Simulation summary

When Ag2Ga2GeO6 [C2/m] is calculated with WC, the volume is 12.8 Å³ per atom.

We ran HISS on the (100) surface of InAl4P5 [I-4] (8.8 Å film) and found that its computed smallest direct gap is 1.317 eV.

We ran HSE06 hybrid DFT on CoTeS$_2$ [R-3m] and found that its formation energy is -0.26 eV per atom.

We ran r2SCAN meta-GGA on Y$_3$MnAl$_3$SiGe [P-6] (remark: doubtful) and found that its bulk modulus is 87 GPa.

When Au2Cu3InSn6 [R-3] is calculated with r2SCAN meta-GGA, the lattice constant a is 7.519 Å, the lattice constant c is 15.87 Å, the density is 9.050 g/cm³, the mean distance to the nearest neighbour is 2.666 Å and the shortest distance between two atoms is 2.608 Å.

We ran HSE06 hybrid DFT on a neutral S vacancy (site 2 of 2) in Cd5S2Se3 [Cm] (30-atom cell) and found that its mean outward shift of the defect site's first shell of neighbours is -0.209 Å and its largest shift of a host atom is 0.693 Å.

When HfZr3Ni2Ge2Si2 [Cm] is calculated with r2SCAN meta-GGA, the density of states within about 0.4 eV of the Fermi level is 0.496 states/eV per atom and the energy of mixing from Hf2NiGeSi and Zr2NiGeSi in the C2/m structure is 5.505 meV/atom.

We ran HSE12s on a Mn-for-Fe substitution (MnFe) in FeNi$_2$W [P4/mmm] (Mn doping level: 12.5%) and found that its density of states within about 0.4 eV of the Fermi level is 0.530 states/eV per atom.

We ran optB88-vdW on a neutral La vacancy defect (VLa) (next to 6 Se) in ordered La$_2$S$_{0.5}$Se$_{2.5}$ [Immm] (cell size N$_{atoms}$ = 30) (remark: doubtful: the moment doesn't fit the electron count, so bands are partly filled on this k-mesh) and found that its net spin moment of the cell is 0.666 μB and its largest spin moment on one atom is 0.103 μB.

When the (001) facet of CaPd$_4$P$_2$ [P4$_2$/mnm] (7.4 Å slab) is calculated with rev-vdW-DF2, the density of states within about 0.2 eV of the Fermi level is 0.896 states/eV per atom.

When Sc2IrAg [Fm-3m] is calculated with DFT (PBEsol), the computed band gap is 0.00 eV.

We ran LDA+SOC on the (110) facet of CoPtZn$_2$ [Fm-3m] (4.2 Å slab) (remark: doubtful: it includes the strain energy of another functional's geometry) and found that its surface energy is 1.92 J/m².

When a P-for-O substitution (PO) (site 2 of 3) in BaSrPtO$_3$ [C2/m] (1 in every 18 substituted) is calculated with r2SCAN+D3(BJ)-ATM, the net spin moment of the cell is 1 μB and the largest spin moment on one atom is 0.320 μB.

When the (010) facet of AuSnSbTe$_3$ [P2$_1$/m] (4.3 Å slab) is calculated with HISS (remark: doubtful: it includes the strain energy of another functional's geometry), the surface energy is 0.10 J/m².

We ran DFT (PBEsol) on the (100) facet of tetragonal hafnia (8.9 Å slab) (remark: doubtful: the cell's symmetry or starting geometry may have kept it from a lower structure) and found that its surface energy is 1.63 J/m².

We ran MS-B86bl on Hf substituting for Ti (site 1 of 2) in NbWTi2O8 [Pmmm] (1 in 6) and found that its density of states within about 0.4 eV of the Fermi level is 0.508 states/eV per atom.

When the (100) surface of Pb3SSeTe [C2/m] (13.0 Å film) is calculated with HISS, the ionization energy is 4.85 eV.

When the (11-20) facet of SrVZnF$_6$ [P312] (5.4 Å slab) is calculated with DFT (PBEsol), the ionization energy is 3.52 eV.

We ran DFT (PBEsol) on TaVN [P3m1] and found that its lowest optical phonon at the zone centre (negative if imaginary) is 172.1 cm⁻¹.

We ran DFT (PBEsol) on Ge substituting for Al in NbCo4Al [F-43m] (1 in 4) and found that its substitution energy is 0.99 eV.

When Cl substituting for Zn in ZnN6 [C2] (25% Cl) is calculated with r2SCAN+D3(BJ)-ATM, the net spin moment of the cell is 1 μB and the largest spin moment on one atom is 0.130 μB.

We ran r2SCAN+rVV10 on a Se-for-S substitution (SeS) (site 2 of 3) in NbW$_2$S$_3$Te$_3$ [Cm] (1 in every 9 substituted) and found that its substitution energy is 0.53 eV.

When Y substituting for Nb (5-fold site) in γ-Nb4N3 [I4/mmm] (1 in 20) is calculated with r2SCAN meta-GGA, the substitution energy is -0.63 eV.

When a Br-for-Te substitution (BrTe) in 1T-silicon ditelluride (1 in every 18 substituted) is calculated with rev-vdW-DF2, the substitution energy is -1.12 eV.

When ordered Cd$_{0.8}$Hg$_{0.2}$S$_{0.4}$Te$_{0.4}$Se$_{0.2}$ [Cm] is calculated with Stillinger-Weber (force field), the bulk modulus is 51 GPa.

When F substituting for O (2-fold site) in MnHfAs2O8 [I-4m2] (1 in 24) is calculated with PBEsol+DMFT (remark: not the ground state), the largest lasting moment of a d shell in the paramagnet is 4.865 μB and the largest instantaneous moment of a d shell is 4.879 μB.

When Sr$_3$Al$_2$Sn$_4$ [C2/m] is calculated with MACE-MPA-0 (machine-learned potential), the volume is 29.8 Å³ per atom.

When the (101) surface of Hf2Ge [I4/mcm] (4.1 Å film) is calculated with MS-B86bl (remark: doubtful: it includes the strain energy of another functional's geometry), the surface energy is 2.02 J/m².

We ran PBEsol+D3 on the (11-20) facet of MgCu$_2$Se$_2$ [R-3m] (3.9 Å slab) and found that its electron affinity is 3.43 eV.

We ran PET-OMat-S (machine-learned potential) on γ′-trinickel aluminide and found that its longitudinal speed of sound in a polycrystal is 6.296 km/s, its transverse speed of sound in a polycrystal is 3.344 km/s and its elastic Debye temperature is 496.8 K. As measured, it has a Debye temperature of 438 K (single crystal, from elastic constants, from elastic moduli, Leibfried method).

We ran HSE06 hybrid DFT on wurtz-stannite Ag2HgGeS4 [Pmn21] and found that its density is 5.490 g/cm³, its mean distance to the nearest neighbour is 2.344 Å, its lattice constant a is 7.838 Å, its lattice constant b is 7.136 Å, its lattice constant c is 6.675 Å and its mean distance from Ge to its 4 nearest neighbours is 2.227 Å. In experiments on Ag2HgGeS4 (Pmn21), a = 8.025, b = 6.868, c = 6.596 Å (on the paper's own axes). In experiments on Ag2HgGeS4 (orthorhombic), the density is 5.629 g/cm³ (X-ray density).

We ran HISS on a neutral native Ga interstitial (Ga$_{\mathrm{i}}$) in Ca$_2$ZnGa$_3$Al$_4$ [P-4m2] (cell size N$_{atoms}$ = 30) and found that its density of states within about 0.4 eV of the Fermi level is 0.212 states/eV per atom.